formula & symmetry & system & theory & result & observed \\
\hline
barium silicide & Cmmm & - & PBE & ΔH$_{f}$ -0.34 eV atom⁻¹ & BaSi2 (Pnma): formation enthalpy = -36.6 kcal/mol (298 K) \\
AlGaNi$_{2}$Si & P3m1 & - & r²SCAN & mean atomic volume 12.9 Å³/atom & - \\
PtK$_{2}$S$_{2}$ & Immm & substitutional P impurity at the S site (PS) & r2SCAN, against HSE06's band edges & ionisation energy of the defect's deepest level with respect to the closer band edge 0.83 eV; dopant acceptor ionisation energy (E$_{a}$ − E$_{v}$) 1.55 eV & - \\
Al-doped 4H-SiC (10^20 cm⁻³) grown at 2100 °C with an anion share of 1 & - & - & VASP (PBEsol with hybrid band edges) & base-10 logarithm of the hole concentration per cm³ 17.60; acceptor transition level relative to the VBM 0.354 eV; log10 of the solid solubility limit in atoms/cm³ 20.24; chemical potential excess over saturation -0.183 eV & - \\
IrCsGe & Cmcm & - & r²SCAN & ΔH$_{f}$ -0.34 eV atom⁻¹ & - \\
Cr2IBrCl2 & Pm & - & r2SCAN+rVV10 & maximum local moment m$_{max}$ 3.45 μB; magnetic polarization J 0.00 T; energy of the lowest non-ferromagnetic order relative to the ferromagnetic state -16 meV per magnetic atom & - \\
AuPo & C2/m & - & r2SCAN+rVV10 & ΔH$_{f}$ 0.01 eV atom⁻¹ & - \\
C15 Ru$_{2}$Th & - & - & r²SCAN & ΔH$_{f}$ -0.30 eV atom⁻¹ & formation enthalpy = -86.69 kJ/mol (high-temperature direct synthesis calorimetry) \\
BaSm2PdO5 (201) & P4/mbm, No. 127 & - & r²SCAN & surface energy σ 1.47 J m⁻² & - \\
BePtCa & P2$_{1}$/c & - & r2SCAN+rVV10 & ΔH$_{f}$ -0.68 eV atom⁻¹ & - \\
Pt$_{3}$Cu-covered Re(0001) subjected to −0.5% strain at T = 180 °C & - & - & VASP (RPBE) & min. ΔE$_{ex}$ with the 2nd layer 0.78 eV; metal–CO stretching frequency for on-top CO 446 cm^-1; wavenumber of the C–O stretching vibration of CO adsorbed atop 2059 cm^-1 & - \\
LaPdIn2 & Cmcm & (010) surface & learned potential, on a structure that it relaxed and DFT didn't & carbon adsorption energy predicted by a machine-learning interatomic potential on a structure optimised by the potential rather than by DFT 2.91 eV; ML-potential ΔE$_{ads}$(CH$_{3}$) on the ML-relaxed, not DFT-relaxed, structure 0.71 eV; MLIP adsorption energy of C relative to that of CH$_{3}$ (MLIP-relaxed structure, no DFT relaxation) 2.20 eV & - \\
strontium tetrafluoroberyllate & P2$_{1}$/c & - & r²SCAN & density ρ 3.88 g/cm^3; energy relative to competing phases 7 meV atom⁻¹; atomization energy per atom 5.44 eV atom⁻¹ & - \\
BePt$_{2}$Ba$_{2}$I$_{2}$ & I4/mmm & - & a learned potential, on slabs that it relaxed and DFT didn't & weighted surface energy ⟨γ⟩ from the Wulff construction (slabs optimised with an ML potential, not with DFT) 0.29 J m⁻²; Wulff area fraction of the main facet family from slabs relaxed with a machine-learning potential but not with DFT 71 %; equilibrium morphology flatness from MLFF-optimised slabs without DFT re-optimisation 4.79; elongation of the Wulff polyhedron based on surface slabs relaxed by a machine-learned force field instead of DFT 1; sphericity Ψ of the Wulff construction from slabs optimized with a machine-learned interatomic potential and not with DFT 0.63 & - \\
HfSn2S6 & P-3m1 & - & HSE06 & calculated min. direct gap 2.52 eV & - \\
ZrIr & Pm-3m & (111) surface & r²SCAN & surface energy σ 1.55 J m⁻² & - \\
AlMg$_{3}$P$_{3}$ & P2$_{1}$/c & - & r²SCAN & ΔH$_{f}$ -0.77 eV atom⁻¹ & - \\
Al$_{3}$Ba$_{4}$Si$_{3}$H$_{4}$ (0001) & R3m & - & r2SCAN+rVV10 & surface energy σ 0.43 J m⁻² & - \\
SnInIr & P4/nmm & - & r²SCAN & ΔH$_{f}$ -0.29 eV atom⁻¹ & - \\
ScNaB$_{2}$O$_{5}$ & P2$_{1}$/c & - & r²SCAN & net spin moment 0.00 μB per atom & - \\
MnMg$_{2}$LiH$_{6}$ & R$\bar{3}$ & no spin & r²SCAN & ΔH$_{f}$ -0.27 eV atom⁻¹ & - \\
LaZnGa & P63/mmc & - & PBEsol & density ρ 6.76 g/cm^3; density of states at the Fermi energy 0.62 per eV per atom & - \\
TiPb$_{3}$O$_{6}$ & R3 & - & r2SCAN+rVV10 & ΔH$_{f}$ -1.83 eV atom⁻¹ & - \\
Heusler AlHfNi$_{2}$ (110) & Fm$\bar{3}$m & no spin & r²SCAN & electron work function 4.10 eV & - \\
RbIF & I4/mmm & - & r2SCAN+rVV10 & ΔH$_{f}$ -1.93 eV atom⁻¹ & - \\
LiBa2I5 & I4/mcm & (102) surface & r2SCAN+rVV10 & surface energy σ 0.23 J m⁻² & - \\
barium metaborate & I422 & - & r²SCAN & ΔH$_{f}$ -2.63 eV atom⁻¹ & - \\
PdTl$_{2}$Se$_{2}$ (110) & Cmmm & - & r2SCAN+rVV10 & surface energy σ 0.35 J m⁻² & - \\
K$_{5}$N$_{3}$O$_{10}$ & Imm2 & - & HSE06 & calculated energy gap 3.34 eV & - \\
ordered NaMg$_{0.5}$Zn$_{0.5}$H$_{3}$ & R$\bar{3}$ & - & r²SCAN & shallow-acceptor binding energy (hydrogenic effective-mass model) 81.89 meV; orbit radius of an acceptor-bound hole in the hydrogenic model 5.0 Å; hydrogenic donor binding energy 18.84 meV; hydrogenic donor radius 22.6 Å; effective static dielectric constant seen by a point charge 17.0 & - \\
Sb in Si(001) in the presence of H (Δμ = −0.2 eV) & - & - & r²SCAN & γ 0.517 J m⁻²; Δμ at which the surface clears -1.06 eV; distance to the nearest phase boundary 0.036 eV; E$_{seg}$ -1.35 eV & - \\
Rh$_{2}$Y & Fd$\bar{3}$m & - & PBE & density ρ 9.11 g/cm^3; energy relative to competing phases -84 meV atom⁻¹; atomization energy per atom 5.95 eV atom⁻¹; density of states at the Fermi energy 0.51 per eV per atom & - \\